Relaxed structures from a DFT study of interstitial N in MoTe2 (P63/mmc)

They can include metastable forms and reference structures, such as a clean host or a free molecule. Learned potentials proposed many of the starting structures, and made any amorphous part.

A periodic cell (Mo38NTe76, atomic moments summing to 0.6 μB), relaxed in r2SCAN+rVV10 with forces of up to 0.18 eV/Å left:
115
Lattice="-12.3977 -9.2029 0 -14.1688 6.1353 0 -7.0844 0 -14.1809" pbc="T T T"
Te -17.636 -8.139 -12.469
Te -19.481 -5.107 -12.465
Te -10.636 -2.048 -12.467
Te -8.927 1.063 -12.467
Te -21.253 4.007 -12.463
Te -17.705 4.088 -12.462
Te -26.565 -5.115 -12.429
Te -23.023 -5.1 -12.429
Te -15.939 -5.101 -12.431
Te -28.324 -2.054 -12.428
Te -24.796 -2.046 -12.44
Te -21.252 -2.045 -12.43
Te -17.709 -2.049 -12.433
Te -14.168 -2.039 -12.431
Te -26.568 1.027 -12.431
Te -23.039 1.015 -12.431
Te -19.47 1.015 -12.432
Te -15.948 1.024 -12.431
Te -12.412 1.015 -12.431
Mo -19.481 -7.118 -10.635
Mo -15.908 -7.14 -10.633
Mo -28.346 -4.109 -10.633
Mo -24.796 -4.081 -10.635
Mo -21.23 -4.095 -10.635
Mo -17.728 -4.097 -10.635
Mo -14.167 -4.081 -10.635
Mo -26.554 -1.023 -10.635
Mo -23.032 -1.031 -10.636
Mo -19.474 -1.027 -10.635
Mo -15.941 -1.022 -10.635
Mo -12.383 -1.038 -10.635
Mo -8.896 -1.044 -10.635
N -7.093 -0.007 -10.634
Mo -21.253 2.004 -10.636
Mo -14.176 2.041 -10.634
Mo -24.803 2.068 -10.636
Mo -17.708 2.066 -10.634
Mo -10.657 2.061 -10.635
Mo -19.444 5.094 -10.634
Te -17.636 -8.14 -8.798
Te -23.021 -5.099 -8.842
Te -19.481 -5.108 -8.805
Te -15.938 -5.098 -8.838
Te -12.398 -5.109 -8.841
Te -28.322 -2.053 -8.84
Te -24.796 -2.045 -8.831
Te -21.252 -2.046 -8.842
Te -17.71 -2.049 -8.838
Te -14.169 -2.04 -8.838
Te -10.636 -2.049 -8.805
Te -23.039 1.014 -8.842
Te -19.471 1.014 -8.838
Te -15.945 1.023 -8.837
Te -12.409 1.014 -8.839
Te -8.926 1.062 -8.802
Te -21.254 4.005 -8.807
Te -17.705 4.088 -8.805
Te -14.166 4.087 -8.839
Te -19.484 -7.158 -5.342
Te -15.939 -7.156 -5.343
Te -12.397 -7.158 -5.34
Te -24.795 -4.09 -5.338
Te -21.255 -4.089 -5.341
Te -17.712 -4.089 -5.341
Te -14.168 -4.09 -5.341
Te -10.627 -4.092 -5.341
Te -23.023 -1.023 -5.339
Te -19.48 -1.023 -5.341
Te -15.939 -1.022 -5.34
Te -12.397 -1.022 -5.34
Te -8.853 -1.022 -5.342
Te -5.314 -1.023 -5.342
Te -21.254 2.043 -5.342
Te -17.711 2.044 -5.341
Te -14.168 2.045 -5.339
Te -10.629 2.047 -5.34
Te -15.938 5.113 -5.341
Mo -14.17 -8.18 -3.544
Mo -23.024 -5.112 -3.541
Mo -19.483 -5.113 -3.545
Mo -15.941 -5.112 -3.545
Mo -12.398 -5.113 -3.543
Mo -8.856 -5.112 -3.544
Mo -24.795 -2.044 -3.543
Mo -21.252 -2.045 -3.543
Mo -17.711 -2.045 -3.543
Mo -14.169 -2.045 -3.544
Mo -10.626 -2.046 -3.546
Mo -7.085 -2.046 -3.546
Mo -19.483 1.023 -3.544
Mo -15.941 1.023 -3.543
Mo -12.398 1.022 -3.542
Mo -8.857 1.022 -3.545
Mo -5.314 1.023 -3.547
Mo -17.711 4.09 -3.545
Mo -14.169 4.09 -3.542
Te -5.313 -1.021 -1.751
Te -15.942 -7.157 -1.749
Te -12.399 -7.16 -1.748
Te -24.796 -4.088 -1.746
Te -21.25 -4.09 -1.746
Te -17.709 -4.09 -1.747
Te -14.17 -4.089 -1.747
Te -10.625 -4.09 -1.747
Te -7.083 -4.09 -1.747
Te -23.022 -1.021 -1.746
Te -19.481 -1.022 -1.747
Te -15.939 -1.022 -1.747
Te -12.395 -1.024 -1.747
Te -8.854 -1.023 -1.748
Te -17.711 2.046 -1.747
Te -14.169 2.044 -1.745
Te -10.625 2.044 -1.747
Te -7.084 2.044 -1.749
Te -15.939 5.113 -1.749

A periodic cell (Mo38NTe76, charge +2, atomic moments summing to 0.9 μB), relaxed in r2SCAN+rVV10:
115
Lattice="-12.3977 -9.2029 0 -14.1688 6.1353 0 -7.0844 0 -14.1809" pbc="T T T"
Te -17.615 -8.128 -12.483
Te -19.467 -5.122 -12.451
Te -10.681 -2.073 -12.505
Te -21.266 4.05 -12.459
Te -17.705 4.105 -12.454
Te -26.555 -5.111 -12.437
Te -23.006 -5.11 -12.435
Te -15.929 -5.092 -12.446
Te -24.782 -2.052 -12.445
Te -21.243 -2.051 -12.431
Te -28.3 -2.046 -12.441
Te -17.712 -2.045 -12.435
Te -14.178 -2.038 -12.428
Te -26.569 1.023 -12.435
Te -23.041 1.021 -12.426
Te -19.477 1.028 -12.434
Te -15.95 1.034 -12.439
Te -12.407 1.012 -12.432
Te -8.899 1.028 -12.449
Mo -19.429 -7.165 -10.635
Mo -15.896 -7.133 -10.637
Mo -28.333 -4.092 -10.639
Mo -24.781 -4.091 -10.638
Mo -21.224 -4.108 -10.636
Mo -17.711 -4.101 -10.636
Mo -14.17 -4.09 -10.638
Mo -8.995 -1.109 -10.639
Mo -26.541 -1.026 -10.639
Mo -23.025 -1.034 -10.638
Mo -19.477 -1.02 -10.636
Mo -15.952 -1.009 -10.638
Mo -12.374 -1.047 -10.639
N -7.227 -0.087 -10.638
Mo -14.175 2.046 -10.64
Mo -10.63 2.042 -10.639
Mo -24.813 2.082 -10.639
Mo -21.259 2.053 -10.64
Mo -17.715 2.074 -10.639
Mo -19.454 5.157 -10.64
Te -23.041 1.023 -8.852
Te -17.614 -8.131 -8.792
Te -23.007 -5.111 -8.84
Te -19.467 -5.121 -8.818
Te -15.926 -5.09 -8.829
Te -12.398 -5.114 -8.842
Te -24.783 -2.052 -8.831
Te -10.681 -2.073 -8.772
Te -28.3 -2.047 -8.837
Te -21.245 -2.048 -8.841
Te -17.712 -2.044 -8.838
Te -14.177 -2.038 -8.848
Te -19.478 1.032 -8.843
Te -15.948 1.037 -8.84
Te -12.406 1.013 -8.847
Te -8.903 1.027 -8.825
Te -21.267 4.053 -8.824
Te -17.704 4.104 -8.826
Te -14.156 4.09 -8.842
Te -17.711 2.043 -5.351
Te -15.938 5.11 -5.35
Te -19.486 -7.161 -5.345
Te -15.941 -7.158 -5.346
Te -12.395 -7.157 -5.346
Te -24.792 -4.091 -5.344
Te -21.253 -4.091 -5.347
Te -17.708 -4.088 -5.347
Te -14.167 -4.088 -5.343
Te -10.631 -4.093 -5.342
Te -23.023 -1.023 -5.345
Te -19.481 -1.022 -5.349
Te -15.938 -1.021 -5.345
Te -12.401 -1.019 -5.34
Te -8.857 -1.022 -5.343
Te -5.319 -1.024 -5.347
Te -21.259 2.049 -5.348
Te -14.168 2.044 -5.345
Te -10.626 2.044 -5.342
Mo -14.168 -8.182 -3.555
Mo -19.479 -5.114 -3.554
Mo -15.938 -5.112 -3.551
Mo -21.25 -2.046 -3.552
Mo -17.709 -2.042 -3.551
Mo -7.087 -2.046 -3.55
Mo -19.485 1.026 -3.556
Mo -5.314 1.022 -3.553
Mo -17.713 4.09 -3.555
Mo -14.169 4.09 -3.552
Mo -23.021 -5.112 -3.547
Mo -12.399 -5.114 -3.545
Mo -8.855 -5.11 -3.55
Mo -24.795 -2.044 -3.55
Mo -14.17 -2.043 -3.546
Mo -10.627 -2.045 -3.55
Mo -15.94 1.025 -3.55
Mo -12.397 1.027 -3.545
Mo -8.858 1.023 -3.547
Te -15.937 -7.162 -1.758
Te -12.4 -7.164 -1.756
Te -24.797 -4.089 -1.757
Te -21.244 -4.091 -1.755
Te -17.707 -4.09 -1.756
Te -14.171 -4.089 -1.75
Te -10.626 -4.09 -1.752
Te -7.084 -4.09 -1.754
Te -23.022 -1.024 -1.759
Te -19.482 -1.02 -1.758
Te -15.942 -1.02 -1.752
Te -12.397 -1.023 -1.752
Te -8.858 -1.024 -1.751
Te -5.316 -1.023 -1.759
Te -17.715 2.043 -1.76
Te -7.083 2.045 -1.755
Te -14.171 2.051 -1.752
Te -15.942 5.111 -1.761
Te -10.625 2.046 -1.749

A periodic cell (Mo18NTe36, charge +2, net moment 1 μB), relaxed in HSE06 with forces of up to 0.23 eV/Å left:
55
Lattice="10.6266 0 0 5.3133 9.2029 0 0 0 14.1809" pbc="T T T"
Te 1.871 1.081 1.638
Te 8.827 1.042 1.747
Te 7.109 4.104 1.717
Te 12.353 7.134 1.654
Te 5.334 1.014 1.763
Te 3.544 4.112 1.759
Te 10.643 4.084 1.766
Te 5.312 7.119 1.759
Te 8.848 7.184 1.762
Mo 3.536 2.041 3.524
Mo 10.741 1.977 3.522
Mo 7.094 2.071 3.522
Mo 5.341 5.086 3.526
Mo 8.839 5.114 3.523
Mo 12.404 5.175 3.524
Mo 14.012 8.092 3.524
Mo 10.676 8.15 3.523
Mo 7.08 8.308 3.525
N 15.757 9.106 3.522
Te 5.336 1.014 5.283
Te 8.831 1.04 5.297
Te 3.543 4.109 5.289
Te 7.112 4.099 5.33
Te 10.643 4.082 5.279
Te 5.312 7.115 5.292
Te 8.85 7.183 5.287
Te 1.869 1.082 5.409
Te 12.353 7.133 5.394
Te 3.545 2.047 8.857
Te 7.091 2.044 8.856
Te 10.626 2.043 8.854
Te 5.316 5.121 8.852
Te 8.858 5.117 8.852
Te 12.399 5.113 8.854
Te 7.083 8.182 8.855
Te 10.627 8.183 8.857
Te 14.171 8.181 8.851
Mo 1.779 1.029 10.623
Mo 5.321 1.028 10.624
Mo 8.862 1.023 10.622
Mo 3.549 4.096 10.622
Mo 7.095 4.097 10.623
Mo 10.631 4.094 10.621
Mo 5.316 7.165 10.623
Mo 8.859 7.164 10.625
Mo 12.406 7.164 10.623
Te 3.545 2.045 12.389
Te 7.094 2.042 12.393
Te 10.628 2.043 12.39
Te 5.316 5.119 12.39
Te 8.86 5.113 12.393
Te 12.4 5.111 12.389
Te 7.082 8.181 12.391
Te 10.627 8.181 12.392
Te 14.172 8.181 12.394

A periodic cell (Mo18NTe36, charge +1), relaxed in HSE06 with forces of up to 0.15 eV/Å left:
55
Lattice="10.6266 0 0 5.3133 9.2029 0 0 0 14.1809" pbc="T T T"
Te 1.815 1.054 1.732
Te 7.101 4.1 1.727
Te 10.636 4.123 1.731
Te 8.882 7.153 1.727
Te 12.401 7.16 1.698
Te 5.313 1.004 1.758
Te 8.819 1.069 1.768
Te 3.523 4.099 1.756
Te 5.327 7.09 1.771
Mo 3.548 2.047 3.525
Mo 7.045 2.079 3.523
Mo 10.643 2.103 3.53
Mo 5.322 5.047 3.529
Mo 8.862 5.119 3.525
Mo 12.384 5.161 3.529
Mo 10.659 8.142 3.526
Mo 14.102 8.141 3.534
Mo 7.138 8.167 3.524
N 15.912 9.186 3.531
Te 5.314 1.004 5.291
Te 1.82 1.059 5.324
Te 8.81 1.076 5.292
Te 3.523 4.095 5.298
Te 7.106 4.096 5.324
Te 10.634 4.125 5.323
Te 5.334 7.083 5.29
Te 8.88 7.151 5.321
Te 12.394 7.157 5.364
Te 3.537 2.043 8.848
Te 10.624 2.043 8.849
Te 5.312 5.117 8.846
Te 8.855 5.115 8.85
Te 12.397 5.114 8.849
Te 7.081 8.181 8.849
Te 14.172 8.182 8.845
Te 7.085 2.044 8.851
Te 10.627 8.182 8.852
Mo 1.775 1.026 10.618
Mo 5.314 1.027 10.619
Mo 8.859 1.025 10.616
Mo 3.545 4.09 10.618
Mo 7.089 4.094 10.619
Mo 10.63 4.092 10.618
Mo 5.316 7.162 10.618
Mo 8.857 7.163 10.62
Mo 12.407 7.165 10.618
Te 3.537 2.04 12.39
Te 7.088 2.041 12.39
Te 10.625 2.04 12.388
Te 5.312 5.114 12.386
Te 8.856 5.111 12.389
Te 12.4 5.112 12.386
Te 7.079 8.179 12.388
Te 10.628 8.179 12.389
Te 14.173 8.182 12.39

A periodic cell (Mo18NTe36, net moment 1 μB), relaxed in HSE06 with forces of up to 0.20 eV/Å left:
55
Lattice="10.6266 0 0 5.3133 9.2029 0 0 0 14.1809" pbc="T T T"
Te 1.835 1.063 1.715
Te 8.793 1.072 1.722
Te 10.634 4.11 1.74
Te 5.324 7.076 1.725
Te 8.872 7.158 1.737
Te 12.406 7.162 1.711
Te 5.314 1.005 1.767
Te 3.528 4.1 1.764
Te 7.102 4.101 1.752
Mo 3.545 2.047 3.529
Mo 7.061 2.062 3.528
Mo 10.634 2.077 3.53
Mo 5.317 5.077 3.53
Mo 8.873 5.125 3.529
Mo 12.382 5.153 3.53
Mo 10.652 8.142 3.529
Mo 7.115 8.171 3.528
Mo 14.132 8.158 3.529
N 15.923 9.191 3.529
Te 5.315 1.005 5.291
Te 1.836 1.061 5.344
Te 8.794 1.073 5.333
Te 3.528 4.1 5.295
Te 7.102 4.099 5.306
Te 10.634 4.11 5.319
Te 5.324 7.075 5.336
Te 8.872 7.156 5.321
Te 12.407 7.163 5.348
Te 3.545 2.045 8.845
Te 7.081 2.045 8.844
Te 10.626 2.045 8.846
Te 5.313 5.112 8.842
Te 8.854 5.111 8.845
Te 12.395 5.114 8.844
Te 7.082 8.181 8.846
Te 10.627 8.18 8.847
Te 14.171 8.181 8.846
Mo 1.776 1.027 10.617
Mo 5.317 1.026 10.619
Mo 8.858 1.027 10.617
Mo 3.546 4.094 10.615
Mo 7.085 4.093 10.617
Mo 10.628 4.093 10.618
Mo 5.317 7.159 10.617
Mo 8.858 7.16 10.616
Mo 12.402 7.162 10.617
Te 3.544 2.046 12.389
Te 7.083 2.045 12.392
Te 10.626 2.044 12.388
Te 5.311 5.11 12.39
Te 8.853 5.112 12.389
Te 12.398 5.113 12.386
Te 7.083 8.18 12.387
Te 10.626 8.176 12.39
Te 14.171 8.181 12.387

A periodic cell (Mo18NTe36, charge -1), relaxed in HSE06 with forces of up to 0.14 eV/Å left:
55
Lattice="10.6266 0 0 5.3133 9.2029 0 0 0 14.1809" pbc="T T T"
Te 1.779 1.018 1.718
Te 5.31 1.03 1.734
Te 8.846 1.015 1.72
Te 3.545 4.097 1.719
Te 7.086 4.095 1.716
Te 5.314 7.14 1.733
Te 8.863 7.153 1.711
Te 12.39 7.154 1.713
Te 10.627 4.098 1.75
Mo 10.623 2.014 3.494
Mo 3.528 2.055 3.496
Mo 7.085 2.055 3.494
Mo 5.315 5.089 3.508
Mo 8.827 5.126 3.501
Mo 12.419 5.125 3.5
Mo 7.099 8.168 3.483
Mo 10.622 8.166 3.499
Mo 14.149 8.164 3.486
Te 10.629 4.106 5.221
Te 1.787 0.997 5.256
Te 5.312 1.03 5.262
Te 8.838 0.997 5.252
Te 3.543 4.091 5.289
Te 7.089 4.086 5.292
Te 5.317 7.157 5.258
Te 8.853 7.165 5.281
Te 12.399 7.164 5.281
Te 10.638 2.459 7.926
Te 5.313 5.109 8.871
Te 7.027 8.238 8.915
Te 14.229 8.223 8.914
Te 10.629 8.264 8.881
Te 3.416 1.989 8.959
Te 7.192 2.005 8.957
Te 8.918 5.221 8.965
Te 12.348 5.216 8.968
N 10.615 1.725 9.848
Mo 10.64 3.651 10.475
Mo 3.548 4.086 10.631
Mo 7.09 4.103 10.63
Mo 5.314 1.035 10.689
Mo 5.327 7.127 10.703
Mo 8.863 7.348 10.686
Mo 12.394 7.34 10.687
Mo 1.623 0.964 10.803
Mo 8.981 0.961 10.796
Te 9.002 5.091 12.251
Te 12.264 5.082 12.257
Te 3.505 2.054 12.434
Te 7.102 2.066 12.43
Te 5.316 5.055 12.432
Te 7.078 8.126 12.531
Te 14.183 8.112 12.527
Te 10.63 8.254 12.489
Te 10.614 2.013 12.677

A periodic cell (Mo18NTe36, net moment 1 μB), relaxed in HSE06 with forces of up to 0.10 eV/Å left:
55
Lattice="10.6266 0 0 5.3133 9.2029 0 0 0 14.1809" pbc="T T T"
Te 1.777 1.018 1.721
Te 5.31 1.024 1.739
Te 8.847 1.016 1.722
Te 3.547 4.095 1.723
Te 7.086 4.094 1.719
Te 5.313 7.141 1.737
Te 8.86 7.153 1.716
Te 12.392 7.153 1.717
Te 10.627 4.099 1.756
Mo 10.623 2.014 3.496
Mo 3.527 2.053 3.498
Mo 7.084 2.053 3.496
Mo 5.314 5.088 3.508
Mo 8.824 5.126 3.503
Mo 12.422 5.125 3.502
Mo 7.097 8.169 3.488
Mo 10.622 8.161 3.502
Mo 14.15 8.166 3.49
Te 10.629 4.107 5.217
Te 1.784 0.998 5.259
Te 5.312 1.026 5.262
Te 8.838 0.999 5.255
Te 3.546 4.09 5.288
Te 7.086 4.084 5.29
Te 5.316 7.156 5.26
Te 8.85 7.165 5.282
Te 12.402 7.164 5.283
Te 10.635 2.515 7.947
Te 3.431 1.994 8.937
Te 5.315 5.118 8.871
Te 8.874 5.193 8.941
Te 12.394 5.189 8.94
Te 7.027 8.249 8.899
Te 10.629 8.228 8.867
Te 14.229 8.237 8.914
Te 7.165 1.994 8.952
N 10.628 1.765 9.862
Mo 10.643 3.705 10.493
Mo 3.558 4.077 10.635
Mo 7.079 4.09 10.633
Mo 5.292 1.008 10.687
Mo 5.33 7.146 10.697
Mo 8.841 7.297 10.679
Mo 12.399 7.286 10.678
Mo 1.65 0.986 10.79
Mo 8.975 0.988 10.784
Te 8.965 5.078 12.278
Te 12.301 5.071 12.284
Te 3.516 2.05 12.449
Te 7.085 2.05 12.431
Te 5.319 5.071 12.436
Te 7.076 8.142 12.531
Te 14.179 8.132 12.507
Te 10.628 8.212 12.48
Te 10.622 2.026 12.675

A periodic cell (Mo18NTe36, charge -3), relaxed in HSE06 with forces of up to 0.18 eV/Å left:
55
Lattice="10.6266 0 0 5.3133 9.2029 0 0 0 14.1809" pbc="T T T"
N 15.52 8.979 0.323
Te 5.288 7.34 1.546
Te 8.964 0.964 1.584
Te 1.826 1.067 1.745
Te 12.377 7.151 1.738
Te 5.367 1.062 1.829
Te 3.604 4.123 1.831
Te 7.092 4.095 1.771
Te 10.613 4.082 1.77
Te 8.834 7.147 1.774
Mo 10.639 2.002 3.5
Mo 8.835 5.089 3.547
Mo 12.377 5.123 3.52
Mo 7.037 8.222 3.487
Mo 10.624 8.161 3.52
Mo 14.145 8.177 3.482
Mo 3.546 2.048 3.575
Mo 7.103 2.121 3.634
Mo 5.394 5.067 3.644
Te 1.758 1.015 5.3
Te 5.327 1.01 5.323
Te 8.879 1.001 5.277
Te 3.535 4.107 5.324
Te 10.631 4.072 5.287
Te 5.301 7.183 5.265
Te 8.828 7.173 5.271
Te 12.386 7.156 5.284
Te 7.131 4.103 5.405
Te 8.867 5.116 8.846
Te 12.399 5.099 8.838
Te 10.615 8.185 8.834
Te 14.185 8.185 8.847
Te 3.541 2.039 8.855
Te 7.112 2.034 8.88
Te 10.623 2.024 8.882
Te 5.325 5.133 8.875
Te 7.067 8.183 8.885
Mo 5.315 1.024 10.622
Mo 3.554 4.086 10.618
Mo 7.11 4.105 10.633
Mo 10.628 4.091 10.621
Mo 8.864 7.154 10.618
Mo 12.408 7.166 10.57
Mo 1.782 1.029 10.655
Mo 8.878 0.98 10.669
Mo 5.289 7.188 10.667
Te 7.083 2.042 12.396
Te 10.633 2.042 12.432
Te 3.56 2.053 12.407
Te 5.314 5.105 12.399
Te 8.874 5.119 12.409
Te 12.407 5.13 12.377
Te 7.088 8.179 12.43
Te 10.648 8.172 12.384
Te 14.17 8.174 12.496

A periodic cell (Mo18NTe36, charge -2, net moment 1 μB), relaxed in HSE06 with forces of up to 0.24 eV/Å left:
55
Lattice="10.6266 0 0 5.3133 9.2029 0 0 0 14.1809" pbc="T T T"
N 15.605 9.002 0.385
Te 8.989 0.935 1.596
Te 5.297 7.363 1.597
Te 12.38 7.147 1.746
Te 1.825 1.058 1.76
Te 5.362 1.055 1.815
Te 3.573 4.101 1.8
Te 7.084 4.089 1.769
Te 10.613 4.081 1.761
Te 8.847 7.162 1.751
Mo 10.637 2.007 3.504
Mo 8.839 5.128 3.521
Mo 12.377 5.112 3.517
Mo 7.079 8.21 3.506
Mo 10.616 8.155 3.52
Mo 14.145 8.178 3.499
Mo 3.551 2.049 3.571
Mo 7.102 2.105 3.618
Mo 5.342 5.083 3.601
Te 1.762 1.02 5.305
Te 5.331 1.008 5.318
Te 8.875 1.01 5.29
Te 3.526 4.102 5.329
Te 10.616 4.078 5.276
Te 12.377 7.148 5.287
Te 5.306 7.178 5.269
Te 8.843 7.168 5.288
Te 7.104 4.117 5.367
Te 12.399 5.09 8.839
Te 10.613 8.191 8.839
Te 3.547 2.046 8.865
Te 7.106 2.044 8.873
Te 10.629 2.027 8.878
Te 5.324 5.125 8.873
Te 8.865 5.112 8.856
Te 7.077 8.186 8.874
Te 14.176 8.182 8.855
Mo 5.325 1.031 10.628
Mo 3.554 4.095 10.63
Mo 7.104 4.1 10.637
Mo 10.633 4.085 10.627
Mo 8.859 7.16 10.623
Mo 12.39 7.151 10.579
Mo 1.782 1.025 10.653
Mo 8.87 1.001 10.659
Mo 5.305 7.178 10.655
Te 7.089 2.045 12.408
Te 10.634 2.037 12.429
Te 3.561 2.052 12.407
Te 5.318 5.113 12.406
Te 8.872 5.119 12.405
Te 12.399 5.122 12.389
Te 7.088 8.179 12.427
Te 10.641 8.174 12.388
Te 14.136 8.155 12.434

A periodic cell (Mo18NTe36, charge +3), relaxed in HSE06 with forces of up to 0.14 eV/Å left:
55
Lattice="10.6266 0 0 5.3133 9.2029 0 0 0 14.1809" pbc="T T T"
Te 1.883 1.084 1.58
Te 12.32 7.117 1.641
Te 8.843 1.015 1.745
Te 7.121 4.105 1.709
Te 5.293 7.126 1.739
Te 5.347 1.032 1.757
Te 3.562 4.114 1.751
Te 10.653 4.057 1.785
Te 8.827 7.203 1.773
Mo 10.823 1.896 3.523
Mo 3.526 2.035 3.519
Mo 7.127 2.061 3.52
Mo 5.351 5.113 3.518
Mo 8.835 5.114 3.518
Mo 12.425 5.161 3.521
Mo 13.961 8.068 3.517
Mo 10.668 8.177 3.52
Mo 7.046 8.411 3.513
N 15.681 9.082 3.507
Te 5.348 1.031 5.284
Te 8.838 1.017 5.304
Te 3.564 4.112 5.288
Te 7.122 4.104 5.329
Te 10.65 4.058 5.258
Te 5.291 7.139 5.284
Te 8.824 7.205 5.262
Te 12.322 7.119 5.4
Te 1.88 1.082 5.458
Te 3.548 2.05 8.866
Te 7.095 2.043 8.862
Te 10.628 2.042 8.86
Te 5.319 5.125 8.858
Te 8.858 5.119 8.858
Te 12.4 5.113 8.858
Te 7.083 8.183 8.861
Te 10.625 8.184 8.864
Te 14.17 8.18 8.855
Mo 1.782 1.03 10.628
Mo 5.326 1.027 10.631
Mo 8.864 1.02 10.625
Mo 3.551 4.1 10.627
Mo 7.098 4.098 10.63
Mo 10.633 4.093 10.624
Mo 5.315 7.167 10.63
Mo 8.858 7.165 10.632
Mo 12.406 7.164 10.627
Te 3.549 2.046 12.39
Te 7.102 2.038 12.399
Te 10.629 2.042 12.392
Te 5.317 5.122 12.394
Te 8.863 5.112 12.399
Te 12.4 5.111 12.392
Te 7.081 8.181 12.396
Te 10.627 8.18 12.397
Te 14.17 8.18 12.399

A periodic cell (Mo18NTe36, charge +1), relaxed in HSE06 with forces of up to 0.30 eV/Å left:
55
Lattice="10.6266 0 0 5.3133 9.2029 0 0 0 14.1809" pbc="T T T"
Te 1.773 1.018 1.751
Te 5.317 1.018 1.753
Te 8.858 1.013 1.755
Te 3.544 4.086 1.752
Te 7.088 4.083 1.753
Te 10.626 4.082 1.755
Te 5.318 7.149 1.753
Te 12.398 7.149 1.753
Te 8.858 7.157 1.755
Mo 3.54 2.037 3.522
Mo 7.084 2.035 3.522
Mo 10.626 2.032 3.522
Mo 5.312 5.101 3.522
Mo 8.852 5.104 3.522
Mo 12.394 5.101 3.522
Mo 7.082 8.173 3.522
Mo 10.627 8.172 3.523
Mo 14.167 8.165 3.522
Te 1.774 1.017 5.293
Te 5.316 1.018 5.291
Te 8.858 1.012 5.29
Te 3.544 4.085 5.292
Te 7.088 4.083 5.292
Te 10.626 4.082 5.29
Te 5.317 7.149 5.291
Te 12.399 7.149 5.292
Te 8.858 7.156 5.29
Te 8.857 5.219 8.744
Te 7.063 1.998 8.793
Te 10.666 1.987 8.803
Te 3.546 2.061 8.84
Te 12.361 5.086 8.822
Te 14.161 8.114 8.775
Te 5.318 5.098 8.851
Te 7.065 8.178 8.851
Te 10.651 8.185 8.859
Mo 8.859 0.876 10.613
Mo 1.789 1.028 10.614
Mo 5.339 1.052 10.614
N 8.855 2.905 10.613
Mo 3.508 4.099 10.614
Mo 7.179 4.119 10.614
Mo 10.561 4.106 10.614
Mo 12.434 7.126 10.613
Mo 5.271 7.165 10.613
Mo 8.862 7.165 10.613
Te 7.064 1.996 12.434
Te 10.667 1.986 12.425
Te 3.547 2.06 12.388
Te 5.319 5.097 12.376
Te 12.361 5.086 12.405
Te 7.066 8.176 12.376
Te 10.65 8.184 12.367
Te 8.857 5.218 12.481
Te 14.161 8.113 12.452

A periodic cell (Mo18NTe36, charge +2, net moment 1 μB), relaxed in DD-RSH-CAM with forces of up to 0.16 eV/Å left:
55
Lattice="10.6266 0 0 5.3133 9.2029 0 0 0 14.1809" pbc="T T T"
Te 1.871 1.081 1.63
Te 12.355 7.135 1.646
Te 8.827 1.042 1.74
Te 7.109 4.104 1.713
Te 5.333 1.014 1.758
Te 3.543 4.112 1.754
Te 10.644 4.084 1.762
Te 5.312 7.119 1.753
Te 8.849 7.185 1.758
Mo 3.537 2.041 3.524
Mo 10.742 1.973 3.521
Mo 7.093 2.069 3.521
Mo 5.338 5.085 3.526
Mo 8.841 5.115 3.523
Mo 12.406 5.177 3.524
Mo 14.012 8.092 3.524
Mo 10.679 8.151 3.523
Mo 7.078 8.311 3.526
N 15.755 9.105 3.522
Te 5.336 1.014 5.289
Te 8.831 1.04 5.303
Te 3.542 4.109 5.295
Te 7.112 4.099 5.335
Te 10.644 4.082 5.284
Te 5.312 7.115 5.299
Te 8.85 7.184 5.291
Te 1.869 1.082 5.418
Te 12.355 7.135 5.402
Te 5.316 5.121 8.848
Te 8.857 5.117 8.848
Te 12.399 5.113 8.849
Te 14.171 8.181 8.847
Te 3.544 2.047 8.853
Te 7.091 2.044 8.852
Te 10.626 2.043 8.85
Te 7.083 8.182 8.851
Te 10.627 8.182 8.852
Mo 1.779 1.029 10.622
Mo 5.321 1.028 10.624
Mo 8.862 1.023 10.621
Mo 3.549 4.096 10.622
Mo 7.095 4.097 10.623
Mo 10.632 4.094 10.62
Mo 5.316 7.165 10.623
Mo 8.859 7.164 10.625
Mo 12.406 7.164 10.623
Te 3.545 2.045 12.393
Te 7.094 2.041 12.398
Te 10.628 2.043 12.394
Te 5.316 5.118 12.394
Te 8.86 5.113 12.397
Te 12.4 5.111 12.393
Te 7.082 8.18 12.395
Te 10.627 8.18 12.396
Te 14.171 8.181 12.398

A periodic cell (Mo18NTe36, charge +1), relaxed in DD-RSH-CAM with forces of up to 0.13 eV/Å left:
55
Lattice="10.6266 0 0 5.3133 9.2029 0 0 0 14.1809" pbc="T T T"
Te 1.816 1.055 1.728
Te 7.102 4.1 1.723
Te 10.636 4.123 1.727
Te 8.882 7.153 1.723
Te 12.402 7.16 1.694
Te 5.313 1.004 1.754
Te 8.819 1.069 1.764
Te 3.524 4.1 1.752
Te 5.328 7.091 1.767
Mo 3.548 2.047 3.525
Mo 7.045 2.079 3.523
Mo 10.643 2.103 3.53
Mo 5.321 5.046 3.529
Mo 8.862 5.119 3.525
Mo 12.384 5.161 3.529
Mo 10.659 8.142 3.526
Mo 14.102 8.141 3.534
Mo 7.137 8.167 3.524
N 15.912 9.186 3.531
Te 5.315 1.004 5.295
Te 1.82 1.06 5.328
Te 8.81 1.076 5.296
Te 3.523 4.095 5.302
Te 7.106 4.096 5.328
Te 10.634 4.126 5.327
Te 5.334 7.083 5.294
Te 8.881 7.152 5.325
Te 12.394 7.157 5.368
Te 3.537 2.042 8.844
Te 7.084 2.044 8.847
Te 10.624 2.043 8.845
Te 5.312 5.117 8.842
Te 8.854 5.114 8.846
Te 12.397 5.114 8.845
Te 7.081 8.181 8.845
Te 10.626 8.182 8.848
Te 14.172 8.182 8.841
Mo 1.775 1.026 10.618
Mo 5.314 1.027 10.619
Mo 8.859 1.025 10.616
Mo 3.545 4.09 10.618
Mo 7.089 4.094 10.619
Mo 10.63 4.092 10.618
Mo 5.316 7.162 10.618
Mo 8.857 7.163 10.62
Mo 12.407 7.166 10.618
Te 3.537 2.04 12.394
Te 7.088 2.041 12.394
Te 10.625 2.04 12.392
Te 5.312 5.114 12.39
Te 8.856 5.111 12.393
Te 12.4 5.112 12.39
Te 7.079 8.179 12.392
Te 10.628 8.179 12.393
Te 14.173 8.182 12.394
